According to PBEsol, Se substituting for Sb (SeSb) (4-fold site) in B2AlAsSb2 (P3m1) (substitution level 1/8) has a lattice constant a of 3.787 Å, a lattice constant c of 9.378 Å, a mean distance from the doped site to its 4 nearest neighbours of 2.239 Å and a change in volume per atom of -1.337 %.

At the WC level, the (110) zincblende cadmium selenide surface (F-43m) (6.6 Å thick) shows an electron affinity of 4.2 eV. In the lab, CdSe (P63mc) shows an electron affinity of 4.95 eV (approximate value).

According to PET-OMat-S+D3(BJ) (machine-learned potential), SnZn2SiN4 (Pc) has a shear modulus (Hill average) of 84.80 GPa, a Young's modulus (Hill average) of 216.9 GPa and a Poisson's ratio (Hill average) of 0.279.

At the r2SCAN+rVV10 level, an isolated sheet of GaInSe2 (Cm) (1 ML) shows an ionization potential of 6.2 eV.

At the r2SCAN level, Al2CuAg (Imm2) shows a density of states within about 0.2 eV of the Fermi level of 0.230 states/eV per atom and a mean Fermi velocity of 9.330 10⁵ m/s.

At the HSE06 level, the (001) SnGeO4 surface (P2_1/c) (10.2 Å thick) shows a calculated band gap of 2.6 eV.

At the MACE-MPA-0+D3(BJ) (machine-learned potential) level, P substituting for Se (PSe) (next to 3 Hf) in ZrHfS3Se (P3m1) (substitution level 1/6) shows a substitution energy of 2.0 eV.

According to r2SCAN, the (11-20) face of MgGeN2 (magnesium germanium nitride) (P3m1) (16.0 Å thick) has a calculated smallest direct gap of 0.957 eV. As measured, MgGeN2 (Pna21) has a band gap of 4.28 eV (film, optical transmittance).

At the LDA level, a neutral O vacancy (site 2 of 2) in ScCu2InO4 (P-3m1) (32-atom cell, from the pure elements) shows a defect formation energy of 4.5 eV.

According to LDA, a neutral N vacancy (VN) (next to 1 Si) in ZnSiN2 (zinc silicon nitride) (R3m) (supercell size: 28 atoms, reference: pure elements) (remark: doubtful: it includes the strain energy of another functional's geometry) has a defect formation energy of 2.8 eV.

According to PBE, a neutral N vacancy (next to 6 Hf) in Hf2Zr2CN3 (P-6m2) (32-atom cell, from the pure elements) (remark: doubtful: it includes the strain energy of another functional's geometry) has a defect formation energy of 4.2 eV.

According to HSE06+D3(BJ), an isolated sheet of InTe (indium monotelluride) has a calculated widest gap near the Fermi level of 2.385 eV and a calculated gap between filled and empty levels of 2.385 eV.